DFT results

OFR2 run on ordered Ta0.75Nb0.25Co3 (P-6m2, #187), neutral vacancy on the Ta sublattice (V_{Ta}) (site 1 of 2), 48-atom cell finished: density of electronic states g(E) within roughly 0.4 eV on either side of the Fermi level = 0.936 states/eV per atom, spin polarization ratio near the Fermi energy = -43.60 %, total spin moment per cell = 27.01 μB, maximum atom-resolved spin moment = 1.289 μB
mBEEF run on Al1 Li1 P2 S6 (C2/c, #15), nanosheet, 2 layers finished: ionization potential (IP) = 7.0 eV
PBEsol+DMFT run on WMoRu4Ir2 (Amm2) finished: largest screened d-shell local moment in the paramagnetic phase = 0.093 μB, highest instantaneous on-site magnetic moment of the d electrons = 1.766 μB
PET-OMat-S (machine-learned potential) run on Ga1 Ir1 V1 (P-62m, #189) finished: single-crystal elastic constant C44 = 66.05 GPa, Poisson's ratio (Hill) = 0.321, isotropic aggregate VP = 5.057 km/s, polycrystalline transverse sound velocity = 2.597 km/s, θD^el = 356.9 K
HSE12 run on Y3Ni2CuAl3, (10-10) film, about 12 Å thick (on the ordered crystal's own axes) finished: theoretical bandgap energy = 0.0 eV
DFT-PBEsol run on Zr3RuO (Cmcm) finished: lattice parameter a = 3.268 angstrom, b = 11.28 angstrom, length of lattice vector c = 8.848 angstrom, ρ_calc = 7.959 g/cm³, average nearest-neighbor distance ⟨dNN⟩ = 2.374 angstrom, shortest interatomic contact = 2.291 angstrom
vdW-DF run on Mg3 Ni8 Y1 (R3m, #160), Ca-for-Mg substitution (Ca_{Mg}) (next to 4 Mg and 12 Ni), 1 in 12 (remark: doubtful: it includes the strain energy of another functional's geometry) finished: ΔE_sub = -0.1 eV
TASK run on NiBiAsO5 (P-1), Ag substituting for Ni, 1 in 4 finished: total spin moment per cell = 7 μB, maximum atom-resolved spin moment = 1.737 μB
r2SCAN+SOC run on Sc3GeS2 (P-3m1), Ta substituting for Sc (next to 6 S), 8.33% Ta finished: density of electronic states g(E) within roughly 0.4 eV on either side of the Fermi level = 0.387 states/eV per atom
DFT-HSE06 run on Bi1 Cs1 Ga1 H1 (P3m1, #156), (11-20) face, 9.1 Å film finished: theoretical Eg^dir = 1.710 eV
DFT-r2SCAN run on Al1 Ba3 O9 Sn2 (P-3m1, #164), neutral Al interstitial (Al_{i}), 30-atom cell finished: density of electronic states g(E) within roughly 0.4 eV on either side of the Fermi level = 0.048 states/eV per atom
PET-OMAD-S (machine-learned potential) run on As2 Ca1 (Pnma, #62), (010) face, 5.7 Å film finished: surface energy = 0.8 J m⁻²
HSE06+D3 run on 16H polytype of CdI2 (P6_3mc, #186) finished: lattice parameter a = 4.275 angstrom, length of lattice vector c = 56.44 angstrom, ρ_calc = 5.445 g/cm³, average nearest-neighbor distance ⟨dNN⟩ = 3.001 angstrom, mean interlayer d-spacing = 7.055 angstrom [experiment: a = 4.24, c = 54.68 Å (diffraction); CdI2 (α): density = 5.67 g/cm³]
DFT-HSE06 run on Al2 Cu5 V1 (Pmmm, #47), neutral Al-on-Cu antisite defect (Al_{Cu}) (next to 4 Al, 2 Cu and 2 V), 32-atom cell, from the pure elements (remark: doubtful: it includes the strain energy of another functional's geometry) finished: defect formation energy = 0.3 eV
DFT-HSE06 run on InGa3 (I4/mmm), (100) surface, 8.1 Å film (remark: doubtful: it includes the strain energy of another functional's geometry) finished: surface energy = 0.5 J m⁻²
DFT-r2SCAN run on Mg2LaZn2Sn2 (R-3m), (11-20) surface, 4.7 Å film finished: density of electronic states g(E) within roughly 0.2 eV on either side of the Fermi level = 0.490 states/eV per atom